Computed values

At the SevenNet-0 (machine-learned potential) level, Hf6C5 in C2/m (remark: without LO-TO splitting) shows a highest Γ-point phonon frequency of 684 cm-1.
At the RPBE level, PbCdSeTe in R3m, no. 160 (remark: without LO-TO splitting) shows a highest Γ-point phonon frequency of 118 cm-1.
At the MACE-MPA-0 (machine-learned potential) level, TiTaNbRu9 in P4mm (remark: without LO-TO splitting) shows a highest Γ-point phonon frequency of 197 cm-1.
According to GFN1-xTB (tight binding), In4P2AsSb in P-4m2 (+0.75% biaxial strain in the (001) plane) (remark: without LO-TO splitting) has a highest Γ-point phonon frequency of 328 cm-1.
According to PET-OMAD-S (machine-learned potential), ordered TiGa0.5Al0.5 in Pmmm, no. 47 (remark: without LO-TO splitting) has a highest Γ-point phonon frequency of 317 cm-1.
At the PET-OMat-S (machine-learned potential) level, PbZn4Se5 in I4/mmm, no. 139 (remark: without LO-TO splitting) shows a highest Γ-point phonon frequency of 188 cm-1.
At the PBEsol level, h-MgO in P63/mmc, no. 194 (at 8 GPa) (remark: without LO-TO splitting) shows a highest Γ-point phonon frequency of 573 cm-1. In the lab, MgO (rocksalt, Fm-3m) at ambient pressure shows a highest zone-centre phonon of 401 cm⁻¹ (powder, IR absorption).
At the revTPSS level, B3 AlSb (at 3 GPa) (remark: without LO-TO splitting) shows a highest Γ-point phonon frequency of 329 cm-1. When AlSb (F-43m) at ambient pressure is measured, the highest zone-centre phonon is 319 cm⁻¹ (infrared reststrahlen reflectivity).